Simulation summary

At the MACE-MPA-0 (machine-learned potential) level, ZrAgZnC$_{2}$ [No. 119] (at 6 GPa) (remark: without LO-TO splitting) shows a highest phonon wavenumber at q = 0 (without LO–TO splitting) of 561 1/cm.

According to PET-OMAD-S (machine-learned potential), CaPtZnGa [R3m] (remark: without LO-TO splitting) has a highest phonon wavenumber at q = 0 (without LO–TO splitting) of 215 1/cm.

At the PBE level, B1 MgS (remark: without LO-TO splitting) shows a highest phonon wavenumber at q = 0 (without LO–TO splitting) of 226 1/cm. Experimentally, MgS (Fm-3m) has a highest zone-centre phonon of 240 cm⁻¹ (infrared spectroscopy).

At the r2SCAN level, Ca2In2O5 [Pmm2] (remark: without LO-TO splitting) shows a highest phonon wavenumber at q = 0 (without LO–TO splitting) of 737 1/cm.

At the PBEsol level, Mo$_{2}$RuCo [No. 123] (on the lattice of Ta2RuCo) (remark: without LO-TO splitting) shows a highest phonon wavenumber at q = 0 (without LO–TO splitting) of 181 1/cm.

According to PET-OMat-S (machine-learned potential), CoAl$_{2}$ [No. 164] (remark: without LO-TO splitting) has a highest phonon wavenumber at q = 0 (without LO–TO splitting) of 344 1/cm.

According to r2SCAN, Ga2Al2AsSb3 [R3m] (remark: without LO-TO splitting) has a highest phonon wavenumber at q = 0 (without LO–TO splitting) of 336 1/cm.

At the MACE-MPA-0 (machine-learned potential) level, Pb$_{2}$BiNbO$_{6}$ [No. 123] (remark: without LO-TO splitting) shows a highest phonon wavenumber at q = 0 (without LO–TO splitting) of 690 1/cm.

At the PET-OMat-S (machine-learned potential) level, Hf3VWC5 [R3m] (remark: without LO-TO splitting) shows a highest phonon wavenumber at q = 0 (without LO–TO splitting) of 681 1/cm.

At the PBEsol level, ordered Mg$_{0.5}$Zn$_{0.5}$Se [No. 160] (at 0.5 GPa) (remark: without LO-TO splitting) shows a highest phonon wavenumber at q = 0 (without LO–TO splitting) of 298 1/cm.

At the PBEsol level, LuPtCu$_{4}$ [No. 216] (remark: without LO-TO splitting) shows a highest phonon wavenumber at q = 0 (without LO–TO splitting) of 342 1/cm.

At the LDA level, half-Heusler HfPtGe (remark: without LO-TO splitting) shows a highest phonon wavenumber at q = 0 (without LO–TO splitting) of 186 1/cm.

At the PET-MAD-S 1.6+D3(BJ) (machine-learned potential) level, ordered InP$_{0.75}$Sb$_{0.25}$ [No. 38] (remark: without LO-TO splitting) shows a highest phonon wavenumber at q = 0 (without LO–TO splitting) of 313 1/cm.

At the PBEsol level, a freestanding sheet of ordered W$_{0.5}$Mo$_{0.5}$Se$_{2}$ (+2.4% uniaxial strain along a shortest lattice vector, other dimensions held) (remark: without LO-TO splitting) shows a highest phonon wavenumber at q = 0 (without LO–TO splitting) of 340 1/cm.

At the SevenNet-l3i5 (machine-learned potential) level, hcp Al (-2.4% biaxial strain in the (0001) plane, other dimensions held) (remark: without LO-TO splitting) shows a highest phonon wavenumber at q = 0 (without LO–TO splitting) of 287 1/cm.

At the r2SCAN+D3(BJ)-ATM level, Al3P2As [Imm2] (on the lattice of Ga3P2As) (remark: without LO-TO splitting) shows a highest phonon wavenumber at q = 0 (without LO–TO splitting) of 450 1/cm.